DFT results

When HfSeHBr (space group R3m) is calculated with r2SCAN+rVV10, the volume is 19 Å³/atom. When C₅H₄N₂Se₂ (space group P2₁/m, no. 11) (external pressure of 0.5 GPa) is calculated with rVV10, the volume is 12 Å³/atom. When C₈H₈BrNSe₂ (space group P2₁, no. 4) is calculated with r2SCAN+D3(BJ), the volume is 13 Å³/atom. We ran rev-vdW-DF2 on HfOI₂ (space group R3m, no. 160) (external pressure of 0.5 GPa) and found that its volume is 24 Å³/atom. We ran r2SCAN on Mg₂Hg₂SSe₃ (space group R3m, no. 160) (+0.75% uniaxial strain parallel to [11̄00]) and found that its volume is 27 Å³/atom. We ran r2SCAN+D3(BJ)-ATM on C9H6FNO3S (space group P-1) and found that its volume is 11 Å³/atom. In the lab, it shows a volume of 11.53 Å³/atom (298 K, diffraction). When VSiC2 (space group R3m) is calculated with r2SCAN-L, the volume is 11 Å³/atom. When Ga₄Al₂As₃Bi₃ (space group P3m1, no. 156) is calculated with r2SCAN, the volume is 27 Å³/atom. We ran PET-OMAD-S+D3(BJ) (machine-learned potential) on SeO₂ (space group Pmc2₁, no. 26) (external pressure of 2 GPa) and found that its volume is 13 Å³/atom. Measurements on SeO2 (P42/mbc) at ambient pressure find a volume of 14.58 Å³/atom (139 K, diffraction). We ran HSE06 on Si (space group Ia3̄, no. 206) (+3.6% uniaxial strain parallel to [001]) and found that its volume is 19 Å³/atom. Experiment gives unstrained Si (Ia-3) a volume of 18.26 Å³/atom (diffraction). When InGa₃Al₃Sb₇ (space group R3m, no. 160) is calculated with r2SCAN, the volume is 30 Å³/atom. When ZrW₂S₈ (space group P3̄m1, no. 164) is calculated with rev-vdW-DF2, the volume is 25 Å³/atom. When Ni₄Cu₅In₃ (space group P3m1, no. 156) is calculated with HSE06, the volume is 13 Å³/atom. We ran PET-OMAD-S (machine-learned potential) on ZnAl₂B₆ (space group P6/mmm, no. 191) and found that its volume is 9 Å³/atom. We ran EAM (force field) on CuAl₆ (space group C2/m, no. 12) (external pressure of 5 GPa) and found that its volume is 15 Å³/atom. When TiZr₃Pt₄ (space group Pmmm, no. 47) is calculated with r2SCAN, the volume is 18 Å³/atom. When InSb (space group Cmcm) (-0.5% biaxial strain in the (010) plane) is calculated with PBEsol, the volume is 27 Å³/atom. When unstrained InSb (F-43m) is measured, the volume is 34.12 Å³/atom (diffraction). We ran LDA on Ti₄MgSiC₂ (space group P6̄m2, no. 187) and found that its volume is 13 Å³/atom. When Pb₄SSeTe₂ (space group Imma, no. 74) (Imma ordered phase, 46% dissimilar pairs) is calculated with GFN1-xTB (tight binding), the volume is 27 Å³/atom. We ran r2SCAN on LaPdAuSn2 (space group P4/nmm) (+1.5% uniaxial strain along [110]) and found that its volume is 24 Å³/atom. We ran LDA on SnS₂ (space group P6̄m2, no. 187) and found that its volume is 22 Å³/atom. When Ca₂YTe₃ (space group P3̄m1, no. 164) is calculated with HSE06, the volume is 31 Å³/atom. When C₆H₄N₂Se (space group P2₁/c, no. 14) (external pressure of 1.5 GPa) is calculated with rVV10, the volume is 11 Å³/atom. Experiment gives C6H4N2Se (P21/c) at ambient pressure a volume of 12.63 Å³/atom (291 K, diffraction). When Li₂MoSe₄ (space group Fd3̄m, no. 227) is calculated with HSE06, the volume is 23 Å³/atom. We ran rSCAN on B11 TiAu (space group P4/nmm) (+1% biaxial strain in the (001) plane) and found that its volume is 17 Å³/atom. When unstrained TiAu (Pm-3m) is measured, the volume is 17.23 Å³/atom (diffraction). We ran PBEsol on Nb₂AuC (space group P6₃/mmc, no. 194) (+3% (112̄0) biaxial strain) and found that its volume is 15 Å³/atom. When B₅N₂PAs₂ (space group R3m, no. 160) is calculated with PBEsol, the volume is 10 Å³/atom. We ran rVV10 on Ti₂Se₃ (space group R3̄m, no. 166) (-1% uniaxial strain parallel to [112̄0]) and found that its volume is 21 Å³/atom. When MgCd₅Se₆ (space group C222, no. 21) is calculated with r2SCAN, the volume is 28 Å³/atom. When In₂Ga₂BAs₅ (space group Imm2, no. 44) (Imm2 ordered phase, 20% dissimilar pairs) is calculated with PET-OMAD-S+D3(BJ) (machine-learned potential), the volume is 22 Å³/atom. We ran PET-MAD-S 1.6 (machine-learned potential) on Hg₃Zn₂Se₅ (space group Cm, no. 8) (+3% uniaxial strain parallel to [100]) and found that its volume is 27 Å³/atom. When C20H14S2 (space group P21/c) (at 1 GPa) is calculated with rVV10, the volume is 9 Å³/atom. Experiment gives C20H14S2 (P21/c) at ambient pressure a volume of 10.11 Å³/atom (93 K, diffraction).